crystal & symmetry & case & theory & remark & result & measured \\
\hline
Ag2CaO2 & C2/c & - & MACE-MPA-0 (machine-learned potential) & - & compression modulus 37 GPa & - \\
Fe$_{4}$C & Pm-3m, no. 221 & at the lattice parameters of Fe$_{4}$N & PW91 & - & net magnetization 1.52 μB per atom & - \\
rhombohedral Bi$_{2}$Se$_{3}$ & - & - & HSEsol & - & calculated electronic band gap 0.50 eV & band gap 0.16 eV (layered, ambient-pressure phase, optical) \\
InBAsSb & Pmm2, no. 25 & at 1.5 GPa & r2SCAN & - & a-axis length 3.471 Å; b 4.078 Å; unit-cell parameter c 6.310 Å; ρ$_{calc}$ 5.993 g/cm3; mean distance to the closest neighbouring atom 2.286 Å; minimum first-shell distance around In 2.622 Å & - \\
WPt6Al6 & Cm & -2% biaxial strain in the (001) plane & PBEsol & - & first-shell W bond distance (max.) 3.222 Å; out-of-plane strain ε$_{⊥}$ for the (001) orientation 2.216 % & - \\
Rb2AuGaH6 & Fm-3m & - & MS2 & doubtful: it includes the strain energy of another functional's geometry & ΔH$_{f}$ 0.00 eV per atom & - \\
Mn$_{6}$FeNi$_{7}$ & P4/mmm, no. 123 & -3% (001) biaxial strain & PBE & - & a-axis length 2.842 Å; unit-cell parameter c 21.35 Å; ρ$_{calc}$ 7.666 g/cm3; mean distance to the closest neighbouring atom 2.520 Å; minimum first-shell distance around Fe 2.493 Å; first-shell Fe bond distance (max.) 2.493 Å & - \\
Ba$_{3}$ZrTi$_{2}$O$_{9}$ & P4/mmm, no. 123 & - & SevenNet-0 (machine-learned potential) & - & ΔH$_{f}$ -3.16 eV per atom & - \\
PbSO4 & Pmn21 & - & PW91 & doubtful & harmonic mean of the directional hole effective masses 0.814 m0 & - \\
RuCoAl$_{2}$ & Fm-3m, no. 225 & - & PBEsol & - & compression modulus 206 GPa & - \\
ZrTe$_{2}$I$_{2}$ & - & ultrathin sheet, at the lattice parameters of ThTe$_{2}$I$_{2}$ & BLYP & - & ionisation energy 5.12 eV & - \\
Ba2SrTi3O9 & Cmmm & -0.8% uniaxial strain along [100] & rigid-ion Morse (force field) & - & V/N 12.5 A^3/atom & - \\
La$_{3}$Re$_{2}$O$_{10}$ & C2/m, no. 12 & -0.75% (001) biaxial strain & PBE & - & first-shell O bond distance (max.) 2.057 Å; out-of-plane strain ε$_{⊥}$ for the (001) orientation 1.020 % & - \\
CuSnO$_{3}$ & C2/m, no. 12 & - & MACE-MPA-0 (machine-learned potential) & - & compression modulus 86 GPa & - \\
TaWS$_{4}$ & P-6m2, no. 187 & - & optB88-vdW & - & N(E) within ~0.2 eV of E$_{F}$ 0.402 states/eV per atom & - \\
NbZr$_{2}$O$_{6}$ & I4/mmm, no. 139 & - & PBEsol & - & ρ$_{calc}$ 6.472 g/cm3; mean distance to the closest neighbouring atom 2.168 Å; a-axis length 3.564 Å; unit-cell parameter c 15.00 Å; mean distance d$_{avg}$ of the 8 nearest atoms from the Nb site 2.153 Å & - \\
Al$_{8}$BC$_{5}$ & R-3m, no. 166 & -1.6% axial strain in the [0001] direction & PBEsol & - & a-axis length 3.376 Å; unit-cell parameter c 49.74 Å; ρ$_{calc}$ 2.909 g/cm3; mean distance to the closest neighbouring atom 1.976 Å; minimum first-shell distance around C 1.907 Å; first-shell C bond distance (max.) 2.181 Å & - \\
Li$_{2}$TaNbO$_{6}$ & R-3, no. 148 & -0.75% axial strain in the [1-100] direction & PBE & - & a-axis length 5.182 Å; unit-cell parameter c 13.88 Å; ρ$_{calc}$ 5.895 g/cm3; mean distance to the closest neighbouring atom 1.994 Å; minimum first-shell distance around O 1.991 Å; first-shell O bond distance (max.) 2.005 Å & - \\
L12 Mg$_{3}$Sn & - & - & PBEsol & - & N(E) within ~0.2 eV of E$_{F}$ 0.375 states/eV per atom & - \\
SiO$_{2}$ & P2$_{1}$3, no. 198 & - & HSE06@PBE & - & calculated direct band gap 7.409 eV & SiO2 (P42/mnm): optical gap 8.75 eV (single crystal, 290 K, optical absorption threshold) \\
Fe$_{2}$IrPd & P4/mmm, no. 123 & -0.8% (001) biaxial strain & PET-OMat-S (machine-learned potential) & - & energy relative to the unstrained structure 1.061 meV per atom; avg. in-plane stress (+ = tension) -1.623 GPa & - \\
YCl3 & P63/m & at 1 GPa & r2SCAN & - & a-axis length 7.351 Å; unit-cell parameter c 3.994 Å; ρ$_{calc}$ 3.469 g/cm3; mean distance to the closest neighbouring atom 2.772 Å; minimum first-shell distance around Y 2.772 Å; first-shell Y bond distance (max.) 2.926 Å & YCl3 (monoclinic, C2/m) at ambient pressure: density 2.61 g/cm³ (298 K, X-ray density) \\
CsBiNb2O7 & P4/mmm, no. 123 & - & MACE-MPA-0 (machine-learned potential) & - & lowest optical-branch frequency at the BZ center (negative for an imaginary mode) -202.0 cm⁻¹ & - \\
Sc$_{5}$Al$_{3}$N$_{8}$ & Pm, no. 6 & - & PBE & - & harmonic mean of the directional hole effective masses 0.430 m0 & - \\
Ca3ZnO4 & R-3m & - & MACE-MPA-0 (machine-learned potential) & - & elastic Debye temperature θ$_{D}$ 475.7 K & - \\
PbTi$_{2}$SnO$_{6}$ & P4/mmm, no. 123 & - & HSE06 & - & calculated electronic band gap 2.23 eV & - \\
Ag$_{3}$CuAu$_{8}$ & C222, no. 21 & - & MACE-MPA-0 (machine-learned potential) & - & V/N 20.3 A^3/atom & - \\
ZnSnPAs & I2$_{1}$2$_{1}$2$_{1}$, no. 24 & - & PBE & - & V/N 24.7 A^3/atom & - \\
Si$_{2}$CGe & P3m1, no. 156 & - & r2SCAN & - & lowest optical-branch frequency at the BZ center (negative for an imaginary mode) 117.1 cm⁻¹ & - \\
InGa$_{3}$Te$_{4}$ & P3m1, no. 156 & - & r²SCAN+D4 & - & V/N 31.9 A^3/atom & - \\
TaMo$_{3}$N$_{4}$ & P-3m1, no. 164 & - & PET-OMat-S (machine-learned potential) & - & Voigt–Reuss–Hill shear modulus 204.8 GPa; aggregate Young's modulus Y (VRH) 513.9 GPa; C11 586.9 GPa; C12 239.7 GPa; C13 194.8 GPa; C33 715.8 GPa & - \\
WMoSe$_{3}$Te & - & ultrathin sheet, ε$_{yy}$ = +1.5%, other strain components zero, y in-plane and ⊥ shortest lattice vector & HSE06@PBE & doubtful & electron affinity χ 3.68 eV & - \\